DFT results

We ran r²SCAN on moganite (silica) and found that its bulk modulus B is 26 GPa. When SiO2 (P42/mnm) is measured, the bulk modulus is 300 GPa (polycrystal, ultrasonic velocities and Archimedes density).
When Co5Ni4Be11 (P4/mmm) is calculated with r²SCAN, the bulk modulus B is 200 GPa.
When LaOBr (lanthanum oxybromide) (P4/nmm) is calculated with r²SCAN, the bulk modulus B is 42 GPa.
When Mg2B2O5 (P-1) is calculated with r²SCAN+rVV10, the bulk modulus B is 132 GPa.
When YFe4B12 (Immm) is calculated with r²SCAN, the bulk modulus B is 111 GPa.
We ran r²SCAN on VRh3 (Pm-3m) and found that its bulk modulus B is 280 GPa.
We ran r²SCAN on Ba₃Rb₂O₃F₂ (I4/mmm) and found that its bulk modulus B is 51 GPa.
We ran r²SCAN+rVV10 on HgCs₂GeTe₄ (I4̄2m) and found that its bulk modulus B is 19 GPa.